Calculated properties

* NaIn(TeO3)2 in Pbca, on the r2SCAN structure: HSE06 with spin-orbit coupling computed bandgap energy 4.3 eV
* kotoite-type Ni3(BO3)2: DFT-PBEsol spin moment per Ni atom 1.51 Bohr magnetons
* UB4 in P4/mbm: revPBE+D3 net magnetization 0.0 μ_B/atom
* bct In: BEEF-vdW isotropic shear modulus 2.97 GPa, E_iso 8.64 GPa, effective isotropic Poisson ratio 0.452 [measured: shear modulus = 3.68 GPa (A6), Young's modulus = 11 GPa (293 K), Poisson's ratio = 0.455 (A6 (tetragonal))]
* hexagonal P4O10: DFT-PBEsol (remark: it relaxed far from the starting structure) atomic volume 18 Å^3/atom [measured: volume = 14.59 Å³/atom (diffraction)]
* CaSnO3 in Pnma: optB88-vdW unit-cell parameter a 5.730 Å, b lattice parameter 7.945 Å, c 5.542 Å [measured: a = 3.93 Å (E2_1 (perovskite type), on the paper's own axes)]
* Rb2AgVS4 in Fddd: r2SCAN0 unit-cell parameter a 5.858 Å, b lattice parameter 13.461 Å, c 23.213 Å [measured: a = 5.82, b = 13.359, c = 23.184 Å (diffraction, on the paper's own axes)]
* MoPt2-type VPt2 in Immm: DFT-PBE spin moment per V atom 0.00 Bohr magnetons
* HoN in Fm-3m: MS2 formation enthalpy -1.8 eV atom⁻¹ [measured: formation enthalpy = -356 kJ/mol (rock salt)]
* Pt2B in P63/mmc: optB86b-vdW formation enthalpy -0.2 eV atom⁻¹
* fluorite-type SrF2: DFT-r2SCAN longitudinal sound velocity 5.32 km/s, transverse sound speed cT 2.88 km/s, Debye temperature 378 K [measured: longitudinal speed of sound = 5.208 km/s (fluorite, 300 K, Hill average of single-crystal constants, ultrasonic pulse), transverse speed of sound = 2.852 km/s (260 K, Hill average of single-crystal elastic constants), Debye temperature = 380 K (from elastic constants, ultrasonic elastic constants at low temperature)]
* rock-salt PbSe in Fm-3m: BEEF-vdW elastic modulus C33 108 GPa, elastic modulus C44 16.7 GPa, elastic modulus C66 16.7 GPa [measured: C44 = 15.91 GPa (298 K)]